orthorhombic KY₂CuS₄ [Cmcm], -1% (001) biaxial strain by GGA-PBE (remark: doubtful: the differences between the cells may be largely numerical noise or rounding) => hole effective mass mh* harmonically averaged over directions 0.658 m0
SMoO₆, freestanding sheet by GGA-PBE => average nearest-neighbor distance ⟨dNN⟩ 1.715 Å, separation of the outermost nuclei along the surface normal 7.547 Å, lattice parameter a 3.530 Å, lattice parameter b 3.552 Å, average S-site bond length (5 nearest neighbors) 1.793 Å
monoclinic ordered YSc₀.₅In₀.₅N₂ [C2/m], ε_[001] = +2.4%, uniaxial by PET-MAD-S 1.6+D3(BJ) (machine-learned potential) => mean atomic volume 13.3 Å^3/atom
orthorhombic CaZnF₄ [Cmmm] by GGA-PBEsol => bulk modulus 89 GPa
hexagonal CdAl₃ [P-6m2] by WC (remark: without LO-TO splitting) => highest Γ-point phonon frequency 309 cm^-1
monoclinic HfSiN₂O [P2₁], in the GeSiN₂O lattice by r2SCAN0 => calculated band-gap energy 5.78 eV
orthorhombic ordered Sc₀.₆In₀.₄N [Immm] by GGA-PBE => mean atomic volume 12.2 Å^3/atom
hexagonal magnesium monosulfide [P6₃mc] by GGA-PBE => low-frequency dielectric constant 6.7 [experiment: MgS (rock salt, Fm-3m): static permittivity 11]
B2 ScCu [Pm-3m] by r²SCAN => electronic DOS in a window of about ±0.2 eV centered on the Fermi energy 0.620 states/eV per atom, average band velocity magnitude at EF 5.490 10⁵ m/s
tetragonal KSrHfBiO₆ [P4/nmm] by GGA-PBEsol => calculated band-gap energy 0.00 eV
TaNb5 [P2/m] by PET-MAD-S 1.6 (machine-learned potential) => bulk modulus 110 GPa
cubic MnNi₂P [Fm-3m] by GGA-PBEsol => frequency of the lowest Γ-point optical mode (negative values denote imaginary frequencies) 149.1 cm^-1
monoclinic ordered Sn₀.₅Ge₀.₅O₂ [P2₁/c] by rigid-ion Morse (force field) => mean atomic volume 10.6 Å^3/atom
cubic Cs₃P [Fm-3m], at a pressure of 2 GPa by DFT-LDA => mean atomic volume 33.7 Å^3/atom
cubic zirconium(IV) selenide [Fm-3m] by rev-vdW-DF2 => mean atomic volume 23.6 Å^3/atom
zinc-blende cadmium(II) sulfide [F-43m], under uniaxial strain of +2% in the [001] direction, other dimensions fixed by GGA-PBEsol (remark: doubtful) => average high-frequency dielectric constant 6.536, n_avg (long-wavelength limit, mean over directions) 2.557 [experiment: unstrained CdS (hawleyite, F-43m): refractive index 2.5 (at 589 nm); unstrained CdS (zincblende, F-43m): electronic permittivity 5.27]
c-boron monoarsenide by MACE-MPA-0+D3(BJ) (machine-learned potential) => mean atomic volume 13.6 Å^3/atom [experiment: volume 13.63 Å³/atom (diffraction)]
tetragonal Na₄Ca₂CS₂ [P4/mmm] by PET-OMat-S (machine-learned potential) => C44 15.51 GPa
B2 MgAg [Pm-3m] by r²SCAN => mean atomic volume 18.1 Å^3/atom [experiment: volume 17.64 Å³/atom (diffraction)]
cubic InSn [Pm-3m] by GGA-PBE (remark: doubtful: it includes the strain energy of another functional's geometry) => formation enthalpy 0.05 eV/atom
α-tungsten diphosphide, -1% (001) biaxial strain by GGA-PBE => distance from phosphorus to the furthest atom in its first coordination sphere 2.772 Å, εzz (z normal to the (001) plane) 0.659 %
rhombohedral ordered CdS₀.₅Se₀.₅ [R3m] by PBE0@PBE => calculated smallest direct gap 2.219 eV
C15 YRh₂ by DFT-LDA (remark: doubtful: the k-mesh, or the interpolation on it, may be too coarse) => electronic DOS in a window of about ±0.2 eV centered on the Fermi energy 0.556 states/eV per atom
hexagonal zirconium(III) nitride [P6₃/mmc], -0.5% (11-20) biaxial strain by DFT-LDA => frequency of the lowest Γ-point optical mode (negative values denote imaginary frequencies) 187.1 cm^-1